{"compound": "Pb2BaS3", "space_group": "P-3m1", "system": "neutral lead vacancy defect, 24-atom host supercell", "method": "DFT-HSE06", "theoretical widest gap near the Fermi level [eV]": 1.264, "theoretical gap between filled and empty levels [eV]": 0.747}
{"compound": "In8As7Sb", "space_group": "P-4m2", "method": "LAK", "theoretical widest gap near the Fermi level [eV]": 0.399, "theoretical gap between filled and empty levels [eV]": 0.399}
{"compound": "Ge2MnSe4", "space_group": "R-3m", "system": "substitutional titanium impurity at the manganese site, 1 out of 4", "method": "rVV10", "density of states within about 0.4 eV of the Fermi level [states/eV per atom]": 0.386, "spin polarisation near the Fermi level [%]": 21.53, "net spin moment of the cell [μB]": 9.977, "largest spin moment on one atom [μB]": 3.338}
{"compound": "ZrTiSnS6", "system": "Br substituting for S (site 1 of 2) in a sheet, 1 in 24", "method": "r²SCAN+rVV10", "largest spin moment on one atom [μB]": 0.153}
{"compound": "InGaPSb", "space_group": "P3m1", "system": "(11-20) surface, 8.4 Å film", "method": "r²SCAN+rVV10", "ionization energy [eV]": 5.04}
{"compound": "NbLa3O7", "space_group": "Cmcm", "method": "DFT-PBEsol", "lattice constant a [Å]": 11.10, "lattice constant b [Å]": 7.489, "lattice constant c [Å]": 7.740, "observed": "a = 11.167, b = 7.629, c = 7.753 Å (diffraction, on the paper's own axes)"}
{"compound": "HfSnK2Se4", "space_group": "P2/m", "system": "neutral potassium vacancy defect (site 2 of 2), 32-atom host supercell", "method": "DFT-HSE06", "theoretical widest gap near the Fermi level [eV]": 0.620, "theoretical gap between filled and empty levels [eV]": 0.000}
{"compound": "PtCoFe2B2", "space_group": "Fmm2", "system": "(110) face, film thickness 7.4 Å", "method": "DFT-HSE06", "remark": "doubtful: it includes the strain energy of another functional's geometry", "surface energy [J/m2]": 1.76}
{"compound": "Ru2Co5", "system": "(0001) film, about 14 Å thick ({111} on the underlying cubic axes)", "method": "DFT-HSE06", "net moment [μB/atom]": 1.76}
{"compound": "orthorhombic perovskite TiBaO3", "system": "substitutional lutetium impurity at the barium site, 1 out of 8", "method": "DFT-r2SCAN", "remark": "doubtful: the result may have an error that comes from the set-up or the analysis", "mean distance from the doped site to its 12 nearest neighbours [Å]": 2.753}
{"compound": "ScZr5Ru4", "space_group": "P4/mmm", "method": "DFT-HSE06", "density of states within about 0.2 eV of the Fermi level [states/eV per atom]": 0.568}
{"compound": "Sc2Te3", "space_group": "C2/c", "system": "(010) face, film thickness 6.1 Å", "method": "DFT-PBEsol", "electron affinity [eV]": 4.00}
{"compound": "Nb2ZrBaO8", "space_group": "P-3m1", "system": "(10-10) face, film thickness 5.1 Å", "method": "WC", "electron affinity [eV]": 4.83}
{"compound": "CaLaZn", "space_group": "I4mm", "system": "(100) surface, 7.2 Å film", "method": "WC", "density of states within about 0.2 eV of the Fermi level [states/eV per atom]": 1.142}
{"compound": "NbN", "space_group": "Pm-3m", "method": "DFT-PBEsol", "density of states within about 0.4 eV of the Fermi level [states/eV per atom]": 0.709}
{"compound": "6R-TaS2", "system": "substitutional manganese impurity at the tantalum site (site 1 of 2), 1 out of 8", "method": "r²SCAN+rVV10", "density of states within about 0.4 eV of the Fermi level [states/eV per atom]": 0.456, "largest spin moment on one atom [μB]": 3.775}
{"compound": "GaInTeS5", "space_group": "P1", "method": "SevenNet-l3i5+D3(BJ) (machine-learned potential)", "shear modulus (Hill average) [GPa]": 9.14, "Young's modulus (Hill average) [GPa]": 23.37, "highest zone-centre vibration of the computed cell [cm⁻¹]": 373.4, "Poisson's ratio (Hill average)": 0.278, "longitudinal speed of sound in a polycrystal [km/s]": 2.797, "transverse speed of sound in a polycrystal [km/s]": 1.550}
{"compound": "LaRu2GeN", "space_group": "Cmcm", "system": "(100) surface, 7.9 Å film", "method": "rev-vdW-DF2", "remark": "doubtful: it includes the strain energy of another functional's geometry", "surface energy [J/m2]": 1.90}
{"compound": "In4AgRh5", "space_group": "P4/mmm", "method": "PET-MAD-S 1.6 (machine-learned potential)", "lowest optical phonon at the zone centre (negative if imaginary) [cm⁻¹]": 54.83}
{"compound": "AuAg8", "space_group": "I4/mmm", "system": "(100) surface, 17.2 Å film", "method": "DFT-r2SCAN", "mean distance to the nearest neighbour [Å]": 2.856, "distance between the film's outermost nuclei [Å]": 15.75, "shortest distance between two atoms [Å]": 2.819}
{"compound": "MgI2", "space_group": "P3m1", "system": "substitutional tellurium impurity at the iodine site (site 3 of 6), 1 out of 24", "method": "r²SCAN+D3(BJ)", "net spin moment of the cell [μB]": 1, "largest spin moment on one atom [μB]": 0.497}
{"compound": "Sc3Ga2N5", "space_group": "Immm", "method": "DFT-HSE06", "volume [Å³/atom]": 10.6}
{"compound": "Bi2SSeI2", "system": "substitutional bromine impurity at the iodine site (site 2 of 2) in a sheet, 1 out of 12", "method": "r²SCAN+D3(BJ)", "remark": "doubtful", "electron affinity [eV]": 4.45}
{"compound": "LuAg4", "space_group": "I4/m", "system": "(101) surface, 10.5 Å film", "method": "r²SCAN+SOC", "work function [eV]": 4.24}